Simulation summary

- Ba6IrPt (#148), (11-20) surface plane, film 7.6 angstroms in thickness: optB88-vdW workfunction 2.4 eV
- RhPd4Ni4 (#139), (110) surface plane, film 11.2 angstroms in thickness: HSE12 (remark: doubtful: the cells may be in different spin or electronic states, so their differences needn't come from the stated change) electronic DOS in a window of about ±0.2 eV centered on the Fermi energy 0.131 states/eV per atom, spin polarization P close to the Fermi level 44.49 %, largest atomic spin magnetic moment 1.558 μ_B
- Y3Cu4Si2 (C2/m): PET-OMat-S (machine-learned potential) lowest optical-branch frequency at the BZ center (negative for an imaginary mode) 52.56 cm⁻¹
- CuO (#131), copper-site tin (Sn(Cu)), substituted fraction x = 1/16: r2SCAN+rVV10 substitution energy E_sub -0.3 eV
- BiSb2GaTe6 (#8), neutral tellurium vacancy (V(Te)) (site 5 of 6), calculated in a cell of 30 atoms: rVV10 average outward displacement of the defect's nearest neighbors -0.264 angstrom, largest displacement of a host atom 0.599 angstrom
- CaZn11 (I41/amd): HSE06 hybrid DFT electronic DOS in a window of about ±0.4 eV centered on the Fermi energy 0.164 states/eV per atom
- LaVO4 (P4/nbm): HSE06 hybrid DFT ΔHf -3.1 eV per atom
- Ta2Pt (#140): vdW-DF-cx volume per atom 17 Å³ per atom
- IrTe5 (#12): HSE06 hybrid DFT (remark: doubtful: it includes the strain energy of another functional's geometry) ΔHf -0.1 eV per atom
- WSe3O12 (R-3): EV93 average electron effective mass 0.57 m₀
- K2SiF2Br2Cl2 (#69): PET-MAD-S 1.6 (machine-learned potential) highest Gamma-point phonon wavenumber of the calculated cell 875.4 cm⁻¹
- BaSrGa4O8 (#44), gallium-site zinc (Zn(Ga)), substituted fraction x = 1/8: r2SCAN0 (remark: doubtful) calculated largest eigenvalue gap in the neighborhood of the Fermi level 3.554 eV
- AgRu (#166), (11-20) surface plane, film 9.5 angstroms in thickness: DFT-LDA electronic DOS in a window of about ±0.2 eV centered on the Fermi energy 1.459 states/eV per atom
- Ba2NbO4 (#139), (001) surface plane, film 6.6 angstroms in thickness: r2SCAN meta-GGA mean nearest-neighbour (NN) spacing 2.246 angstrom, vertical distance between the film's topmost and bottommost nuclei 3.976 angstrom, shortest interatomic distance 1.967 angstrom
- Yb5Ag3 (#69), neutral nitrogen interstitial (N(i)), calculated in a cell of 32 atoms: MGGAC electronic DOS in a window of about ±0.4 eV centered on the Fermi energy 0.526 states/eV per atom
- TiMo2Ga2 (#127), (101) surface plane, film 9.1 angstroms in thickness: HSE06 hybrid DFT calculated band gap 0.0 eV
- RuPt2CuAl2 (#115), neutral ruthenium vacancy (V(Ru)), calculated in a cell of 24 atoms: r2SCAN meta-GGA average outward displacement of the defect's nearest neighbors 0.052 angstrom, largest displacement of a host atom 0.073 angstrom
- Ta4Nb3 (#166): DFT (PBEsol) volume per atom 18 Å³ per atom
- InBr3 (#12): r2SCAN+D3(BJ) volume per atom 31 Å³ per atom [experiment: volume = 30.33 Å³/atom (diffraction)]
- HfTi2Pt4Sb4 (#121): r2SCAN meta-GGA calculated largest eigenvalue gap in the neighborhood of the Fermi level 1.029 eV, calculated HOMO-LUMO gap 1.029 eV
- SrPdF6 (#166), fluorine-site chlorine (Cl(F)), substituted fraction x = 1/24: HSE06 hybrid DFT calculated largest eigenvalue gap in the neighborhood of the Fermi level 3.002 eV, calculated HOMO-LUMO gap 3.002 eV
- HfNi4Si2 (P42/mnm), Ga substituting for Si, 1 in 8: HSE06 hybrid DFT substitution energy E_sub 1.1 eV
- InGeO3 (#162), germanium-site tin (Sn(Ge)), substituted fraction x = 1/6: r2SCANh calculated largest eigenvalue gap in the neighborhood of the Fermi level 2.476 eV, calculated HOMO-LUMO gap 2.476 eV
- Na5HClF3 (Cm): r2SCAN meta-GGA direction-averaged hole mass mh (harmonic mean) 3.788 m₀, enthalpy of mixing ΔH_mix from the C2/m end members Na5HF4 and Na5HCl4 45.68 meV atom⁻¹
- Mo2N (#59): SevenNet-l3i5 (machine-learned potential) volume per atom 12 Å³ per atom [experiment: Mo2N (I41/amd): volume = 11.76 Å³/atom (diffraction)]
- HgZn3Te4 (Cm): HSE06 hybrid DFT shortest interatomic distance 2.641 angstrom
- YZrCu4Si4 (P4/mmm): r2SCAN meta-GGA ΔHf -0.6 eV per atom
- Mn4CrO8 (C2/m), neutral Mn vacancy (site 1 of 3), 26-atom cell, from the pure elements: r2SCAN meta-GGA (remark: not the ground state) formation enthalpy 4.3 eV
- SrZrSb2O8 (#65): r2SCAN+rVV10 volume per atom 13 Å³ per atom
- Sr4CaS5 (#139): r2SCAN meta-GGA calculated smallest direct gap 2.941 eV
- Pb3SnSSe3 (#25), selenium-site chlorine (Cl(Se)) (site 2 of 3), substituted fraction x = 1/12: r2SCAN+rVV10 calculated HOMO-LUMO gap 0.000 eV
- PtNi3 (C2/m): SCAN+rVV10 net magnetic moment μ 0.6 μB/atom [experiment: Ni0.75Pt0.25 (alloy): saturation moment per atom = 0.44 μB]